First-principles data

Within GGA-PBE, zinc-blende AlP is found to have a calculated E_gap of 1.61 eV. When AlP (F-43m) is measured, the band gap is 2.45 eV (300 K, indirect).
antiperovskite InLa3O (Pm-3m) was studied in GGA-PBEsol, where its bulk modulus B equals 73 GPa.
Within GGA-PBE, an atomically thin sheet of AsBi3Se6 (+1.2% uniaxial strain along a shortest lattice vector) is found to have a calculated minimum direct band gap of 1.095 eV.
the iron vanadium oxide FeVO4 (Cmmm) was studied in GGA-PBEsol, where its mean density of states in a window of roughly ±0.2 eV centred on EF equals 0.696 states/eV per atom, its spin polarization around the Fermi energy equals -67.21 % and its largest single-site spin moment (m_max) equals 1.409 Bohr magnetons. In experiments on FeVO4 (P-1), the ordered moment is 4.51 μB (for Fe, the largest of three sites, along the ellipse's major axis, at 2 K, by neutron diffraction).
Within PET-MAD-S 1.6+D3(BJ) (machine-learned potential), the zirconium sulfide ZrS2 (I41/amd) is found to have a V/N of 23.2 Å³ per atom.
GePtSb2Te5 (P3m1) (-0.75% biaxial strain in the (0001) plane) was studied in rev-vdW-DF2, where its lattice parameter a equals 4.129 Å, its c equals 17.08 Å, its ρ equals 7.567 g/cm³, its average nearest-neighbour interatomic distance equals 2.900 Å, its minimum distance from Pt to its nearest neighbors equals 2.764 Å and its d_max from Pt to its first coordination shell equals 2.765 Å.
GeN4OSeSi3 (P1) (-1.5% biaxial strain in the (100) plane) was studied in GGA-PBEsol, where its calculated E_gap equals 3.48 eV.
Within GGA-PBEsol, intermetallic MnPt5Ni6 (P4/mmm) is found to have a V/N of 12.6 Å³ per atom.
Within PBE+D3(BJ), InSSbTe2 (R3m) (on the lattice of BiSbSTe2) is found to have a lowest optical phonon frequency at Γ (imaginary shown as negative) of 29.27 cm^-1.
Within GGA-PBEsol, the calcium lead selenide CaPbSe2 (R-3m) is found to have a hole effective mass (harmonic mean over directions) of 0.267 m0, a G_VRH of 30.09 GPa, an isotropic Young's modulus in the Voigt–Reuss–Hill (VRH) scheme of 75.81 GPa, a C11 of 88.14 GPa and a C12 of 27.36 GPa.
Within HSE06@PBE, the gallium aluminum antimonide GaAl2Sb3 (Imm2) (-1% uniaxial strain along [010]) is found to have a calculated minimum direct band gap of 1.305 eV.
SSe3W2 (Cm) (+3% biaxial strain in the (100) plane) was studied in optB88-vdW (remark: doubtful), where its conduction-band effective mass equals 0.47 m0.
Within GGA-PBEsol, AsSiTa (P4/nmm) is found to have a formation enthalpy of -0.59 eV/atom.
the cerium titanium gallium antimonide CeTi2Ga2Sb (P4mm) (at 2 GPa) was studied in GGA-PBE, where its V/N equals 21.0 Å³ per atom.
the molybdenum chromium germanide MoCr2Ge6 (C222) (on the lattice of MoCr2Si6) was studied in GGA-PBE, where its average nearest-neighbour interatomic distance equals 2.484 Å and its mean distance between the germanium site and the 10 closest atoms equals 2.559 Å.
Within PET-OMat-S (machine-learned potential), PbGeTi2O6 (I4mm) (-1% biaxial strain in the (001) plane) is found to have a V/N of 14.0 Å³ per atom.
defect chalcopyrite Ga2Se4Zn (+2% biaxial strain in the (001) plane) was studied in LDA, where its conduction-band effective mass equals 0.12 m0.
Within SevenNet-l3i5 (machine-learned potential), the strontium hafnium zirconium oxide Sr2HfZrO6 (Pmna) is found to have a highest zone-center phonon frequency of the computed cell of 788.2 cm^-1 and an energy per atom referenced to the C2/m atomic arrangement of 1.595 meV atom⁻¹.
Within GGA-PBE, TiPt2NiSi4 (Pm) is found to have a lattice parameter a of 5.511 Å, a b-axis lattice constant of 3.507 Å, a c of 6.124 Å, a ρ of 8.546 g/cm³, an average nearest-neighbour interatomic distance of 2.428 Å and a β (conventional cell) of 90.82 deg.
AgSTeY (Pmm2) (-1% biaxial strain in the (001) plane) was studied in WC, where its calculated minimum direct band gap equals 0.542 eV.
Within GGA-PBE, the potassium platinum carbide K2PtC2 (P-3m1) (-2% biaxial strain in the (0001) plane) (remark: doubtful) is found to have a hole effective mass (harmonic mean over directions) of 0.523 m0.
C7GeSi8 (Pm) (+1% biaxial strain in the (001) plane) was studied in r²SCAN, where its mean density of states in a window of roughly ±0.4 eV centred on EF equals 0.072 states/eV per atom.
beta-Cu2Se was studied in PW91, where its G_VRH equals 8.12 GPa, its isotropic Young's modulus in the Voigt–Reuss–Hill (VRH) scheme equals 23.68 GPa, its C11 equals 97.63 GPa, its C12 equals 92.20 GPa, its C44 equals 16.22 GPa and its ν (Hill average) equals 0.458.
Within GGA-PBEsol, the yttrium scandium aluminum nitride YSc3Al3N7 (I4mm) (remark: doubtful: it includes the strain energy of another functional's geometry) is found to have a formation enthalpy of -1.83 eV/atom.
Within r2SCAN+D3(BJ), Hf3SSe5 (R3) (+0.5% biaxial strain in the (0001) plane) is found to have an out-of-plane strain normal to (0001) of -0.217 %.
Within PBE+D3(BJ), HgPbSSe (P-6m2) is found to have a mean density of states in a window of roughly ±0.2 eV centred on EF of 0.191 states/eV per atom.
Within GGA-PBEsol, Sb2SiZn (P3m1) (remark: without LO-TO splitting) is found to have a highest phonon wavenumber at q = 0 (without LO–TO splitting) of 354 cm^-1.
the lanthanum iron cobalt silicide La2FeCoSi2 (P-4m2) (-1.5% biaxial strain in the (001) plane) was studied in GGA-PBEsol, where its strain energy equals 5.444 meV atom⁻¹ and its half-trace of the in-plane stress tensor (compression negative) equals -3.118 GPa.
the scandium indium oxide Sc3InO6 (R3) was studied in GGA-PBE, where its lattice parameter a equals 5.418 Å, its c equals 14.51 Å, its ρ equals 4.670 g/cm³ and its average nearest-neighbour interatomic distance equals 2.087 Å.
the titanium nickel silicide TiNiSi2 (P4/mmm) (+1% biaxial strain in the (001) plane) was studied in GGA-PBE, where its V/N equals 13.0 Å³ per atom.
the ruthenium vanadium oxide RuVO3 (R3c) was studied in SevenNet-0 (machine-learned potential) (remark: not the ground state; doubtful: it relaxed to a cell whose proportions differ from the given one's by over 8%), where its bulk modulus B equals 199 GPa.
Within MACE-MPA-0 (machine-learned potential), the zirconium titanium niobium silicide ZrTi2NbSi8 (Pmm2) is found to have a formation enthalpy of -0.55 eV/atom.